C11b Ti2Pd: calculated and measured properties

### Volume
| source | value | notes |
|---|---|---|
| DFT (LDA) | 15.08 Å³/atom | calculated |
| rMS-RPBEl | 16.06 Å³/atom | calculated |
| PET-OMat-S (machine-learned potential) | 16.15 Å³/atom | calculated |
| PET-MAD-S 1.6 (machine-learned potential) | 15.96 Å³/atom | calculated |
| r2SCAN+SOC | 15.93 Å³/atom | calculated |
| EAM (force field) | 17.16 Å³/atom | calculated |
| GAM | 16.42 Å³/atom | calculated |
| DFT-HSE06 | 15.85 Å³/atom | calculated |
| DFT-PBE | 16.16 Å³/atom | calculated |
| r2SCAN-L | 16.07 Å³/atom | calculated |
| HSE03 | 15.89 Å³/atom | calculated |
| r2SCAN+D3(BJ) | 15.61 Å³/atom | calculated |
| DFT-PBEsol | 15.55 Å³/atom | calculated |
| DFT-r2SCAN | 15.93 Å³/atom | calculated |
| measured | 16.00 Å³/atom | diffraction |

### Lattice constant c
| source | value | notes |
|---|---|---|
| rev-vdW-DF2 | 9.884 Å | calculated |
| DFT-PBEsol | 9.787 Å | calculated |
| DFT-PBE | 9.975 Å | calculated |
| DFT-r2SCAN | 9.938 Å | calculated |
| measured | 10.054 Å | X-ray powder diffraction |
| measured | 10.04 Å | C11b |
| measured | 10.084 Å | C11b |
| measured | 10.05 Å | MoSi2 type |

### Lattice constant a
| source | value | notes |
|---|---|---|
| DFT-PBEsol | 3.088 Å | calculated |
| DFT-PBE | 3.12 Å | calculated |
| DFT-r2SCAN | 3.101 Å | calculated |
| rev-vdW-DF2 | 3.098 Å | calculated |
| measured | 3.09 Å | X-ray powder diffraction |
| measured | 3.096 Å | C11b |
| measured | 3.095 Å | MoSi2 type |